Calculated properties

Q: What does G₀W₀@r²SCAN (with r²SCAN's spin-orbit coupling added) give for NaSr2SbO in Cmcm?
A: The theoretical smallest direct gap from G0W0 with spin-orbit coupling is 2.44 eV and the theoretical E_g,dir − E_g (G0W0+SOC) is 0.24 eV.

Q: What does a calculation of effective masses (r²SCAN on HSE06+D3's structure, without spin-orbit coupling) give for HfS3 in P21/m?
A: The energy separation between the VBM and the opposite-spin valence band edge is 0.00 eV.

Task: estimate the r²SCAN+D4 result for hexagonal Bi2Ti2S5 in P-6m2.
Answer: density ρ 5.73 g/cc, energy above the convex hull of competing phases 108 meV per atom and electronic DOS g(E_F) 0.53 per eV per atom

Task: estimate the r2SCAN meta-GGA result for tetragonal Sr3Sc2O5Cl2 in I4/mmm.
Answer: net spin moment 0.00 μB/atom

Task: estimate the r2SCAN meta-GGA result for cubic CaAlTcO6 in F-43m.
Answer: net spin moment 0.00 μB/atom

Q: What does r²SCAN, of the electrons alone, at long wavelengths give for orthorhombic AgCNO in Cmcm?
A: The optical anisotropy Δn is 0.672 and the index of refraction is 2.049.

Task: estimate the DD-r²SCANH with spin-orbit coupling result for rhombohedral WSi2N4 in R3m.
Answer: lowest direct band-to-band transition energy minus band gap in DD-r2SCANH 0.15 eV

Q: What does r²SCAN+rVV10 give for SrZnPF in P4/nmm?
A: The theoretical minimum direct band gap is 1.17 eV.

Q: What does r2SCAN meta-GGA give for orthorhombic CaNb2O4 in Pbcm?
A: The density ρ is 5.48 g/cc, the energy above the convex hull of competing phases is -81 meV per atom and the atomisation energy per atom is 6.69 eV/atom.

Q: What does r2SCAN meta-GGA give for orthorhombic CsTi2Cu2As4 in C222?
A: The rms group velocity of electrons at the Fermi energy is 1.92 10⁵ m/s and the ω_p,mid/ω_p,min is 4.7.

Task: estimate the r2SCAN meta-GGA result for tetragonal Rh2BeH2 in I4/mmm.
Answer: cell volume per atom 8.3 Å^3/atom

Q: What does r2SCAN meta-GGA give for monoclinic K2LuScS4 in P2/m?
A: The effective mass of electrons is 0.78 m_e.

Q: What does Boltzmann equation in PBEsol give for orthorhombic CsB3O5 (caesium triborate) in P212121 (temperature: 300)?
A: The average phonon thermal conductivity at 300 K from Boltzmann transport with the PBEsol functional is 1.14 W/m·K, the lattice thermal conductivity along the least conductive direction at 300 K (BTE, PBEsol) is 0.79 W/m·K, the max/min anisotropy ratio of κ_lat at 300 K from Boltzmann transport calculations using the PBEsol functional is 1.91, the PBEsol-BTE average phonon linewidth normalized by frequency at 300 K is 4.3 % and the interband tunnelling share of κ_lat at 300 K (Boltzmann equation, PBEsol functional) is 31 %.

Q: What does DFT (PBEsol) give for monoclinic Ag4TeSeS6 in Pm?
A: The cell volume per atom is 21.2 Å^3/atom.

Q: What does r2SCAN meta-GGA give for cubic RbSbO3 in Fd-3m?
A: The theoretical VBM–CBM gap is 1.70 eV.

Task: estimate the at 1550 nm, r²SCAN carried to HSE06's gap by Miller's rule result for rhombohedral Cs2Sn2O3 in R3m (wavelength: 1550).
Answer: maximum phase-matched effective nonlinear coefficient at 1550 nm 4.25 pm/V, d_eff²/n³ for phase-matched SHG at 1550 nm 2.46 pm²/V², Kurtz–Perry effective NLO coefficient d_KP at a fundamental wavelength of 1550 nm 6.02 pm/V and largest nonlinear optical coefficient d at 1550 nm with all waves polarised in the same direction 7.76 pm/V

Q: What does DD-r²SCANH with spin-orbit coupling give for monoclinic LiSbP2O7 in P21?
A: The theoretical VBM–CBM gap is 7.24 eV.

Q: What does Boltzmann equation in PET-MAD, on a structure that the potential relaxed and DFT didn't give for inverse perovskite Ba3SiO (temperature: 300)?
A: The relative coherence contribution to the lattice thermal conductivity at 300 K (BTE, machine-learned potential) is 19 %, the Γ_4ph/Γ_total of heat-carrying modes (300 K, BTE, ML potential) is 12 % and the Λ_50 at 300 K (phonon BTE, MLIP) is 6.3 nm.

Q: What does HSE06 hybrid DFT give for triclinic Sr3As11P3 in P1?
A: The theoretical minimum direct band gap is 1.55 eV.

Q: What does r2SCAN meta-GGA give for Ca3B2N4 in R-3 (remark: without LO-TO splitting)?
A: The top zone-centre optical mode is 1782 cm-1.

Q: What does r²SCAN+rVV10 give for rhombohedral LiC8 in R3m?
A: The density ρ is 2.12 g/cc, the energy above the convex hull of competing phases is 29 meV per atom, the atomisation energy per atom is 7.03 eV/atom and the electronic DOS g(E_F) is 0.22 per eV per atom.

Q: What does r2SCAN meta-GGA give for cubic La3GaO in Pm-3m?
A: The density ρ is 6.65 g/cc, the energy above the convex hull of competing phases is 7 meV per atom, the atomisation energy per atom is 5.01 eV/atom and the electronic DOS g(E_F) is 0.53 per eV per atom.

Task: estimate the PBEsol, fully quasi-harmonic result for hexagonal NbBeSi in P63/mmc.
Answer: fully quasi-harmonic average linear thermal expansivity at 300 K using the PBEsol functional 8.1 10⁻⁶/K

Q: What does HSE06+D3 give for rhombohedral WS2 (tungsten(IV) sulfide) in R3m?
A: The ΔE_f is -0.91 eV/atom.
Experiment gives WS2 (P63/mmc) a formation enthalpy of -259.4 kJ/mol (thermochemical tables).